DFT results

Ta2W4Mo in R-3m, +0.8% uniaxial strain along [0001]; EAM (force field); volume: 16.4 Å³ per atom
Ba2SrMn2O8 in R-3m; r²SCAN+rVV10; volume: 14.8 Å³ per atom
NbVF6 in I4/mmm, +0.5% uniaxial strain along [110]; DFT-HSE06; volume: 16.6 Å³ per atom
alumina in P63/mmc; PET-OMat-S (machine-learned potential); volume: 9.3 Å³ per atom [measured: Al2O3 (R-3c): volume = 8.47 Å³/atom (diffraction)]
MoW3S4Se4 in P1; HSE06+D3(BJ); volume: 17.8 Å³ per atom
HfCuNiAl in F-43m; DFT-PBEsol; volume: 14.0 Å³ per atom
PdS2Cl6 in P-1, at 3 GPa; rVV10; volume: 22.2 Å³ per atom
GaInAsSb in P3m1; DFT-PBEsol; volume: 28.4 Å³ per atom